DFT results

Task: estimate the PBEsol result for NaLiMg2F6 (No. 146) (remark: without LO-TO splitting).
Answer: top optical phonon 489 cm-1

Task: estimate the r2SCAN result for Hf3HF11 (No. 1) (remark: without LO-TO splitting).
Answer: top optical phonon 1440 cm-1

Q: What does r2SCAN give for Hf3H2F10 (No. 2) (remark: without LO-TO splitting)?
A: The top optical phonon is 1548 cm-1.

When TiO2 (rutile, P42/mnm) is measured, the highest zone-centre phonon is 826 cm⁻¹ (Raman-active B2g mode).
Q: What does r2SCAN give for TiO2 (Cmmm) (remark: without LO-TO splitting)?
A: The top optical phonon is 677 cm-1.

Q: What does r2SCAN give for CsBa2LaO4 (No. 65) (remark: without LO-TO splitting)?
A: The top optical phonon is 442 cm-1.

Task: estimate the r2SCAN+rVV10 result for KMg4As3 (P4/mmm) (remark: without LO-TO splitting).
Answer: top optical phonon 319 cm-1

Task: estimate the HSE06 result for Ra2MgF6 (No. 225) (remark: without LO-TO splitting).
Answer: top optical phonon 492 cm-1

Task: estimate the r2SCAN result for NaLaS2 (No. 166) (remark: without LO-TO splitting).
Answer: top optical phonon 248 cm-1

Q: What does r2SCAN give for K2Mg(CO3)2 (No. 166) (remark: without LO-TO splitting)?
A: The top optical phonon is 1444 cm-1.

Task: estimate the r2SCAN result for InF3 (Pm-3m) (remark: without LO-TO splitting).
Answer: top optical phonon 549 cm-1

Q: What does HSE06 give for PON (No. 24) (remark: without LO-TO splitting)?
A: The top optical phonon is 1315 cm-1.

Q: What does HSE06 give for ZnCN2 (No. 160) (remark: without LO-TO splitting)?
A: The top optical phonon is 2303 cm-1.

Task: estimate the r2SCAN result for Cs2HfF6 (No. 225) (remark: without LO-TO splitting).
Answer: top optical phonon 586 cm-1

Task: estimate the r2SCAN result for CaHfSiO5 (No. 15) (remark: without LO-TO splitting).
Answer: top optical phonon 982 cm-1

Task: estimate the r2SCAN+rVV10 result for RbVTeO6 (No. 46) (remark: without LO-TO splitting).
Answer: top optical phonon 1007 cm-1

Experiment gives CuInS2 (I-42d) a highest zone-centre phonon of 328 cm⁻¹ (infrared spectroscopy).
Q: What does r2SCAN give for CuAu-ordered CuInS2 (remark: without LO-TO splitting)?
A: The top optical phonon is 306 cm-1.

Q: What does r2SCAN give for Cs2LiAlF6 (No. 225) (remark: without LO-TO splitting)?
A: The top optical phonon is 518 cm-1.

Task: estimate the HSE06 result for Li2SnF6 (No. 162) (remark: without LO-TO splitting).
Answer: top optical phonon 574 cm-1

Q: What does HSE06 give for AgCuS (Cmcm) (remark: without LO-TO splitting)?
A: The top optical phonon is 319 cm-1.

Q: What does r2SCAN+D4 give for Ho(IO3)3 (No. 148) (remark: without LO-TO splitting)?
A: The top optical phonon is 856 cm-1.

Q: What does r2SCAN+rVV10 give for Cs2AsCl5 (No. 107) (remark: without LO-TO splitting)?
A: The top optical phonon is 371 cm-1.

Task: estimate the r2SCAN result for Tl2Bi2TeSe3 (No. 160) (remark: without LO-TO splitting).
Answer: top optical phonon 157 cm-1

Q: What does r2SCAN+rVV10 give for Ba2YPaO6 (No. 225) (remark: without LO-TO splitting)?
A: The top optical phonon is 793 cm-1.

Q: What does r2SCAN give for Li4CoAl3O8 (No. 166) (remark: without LO-TO splitting)?
A: The top optical phonon is 713 cm-1.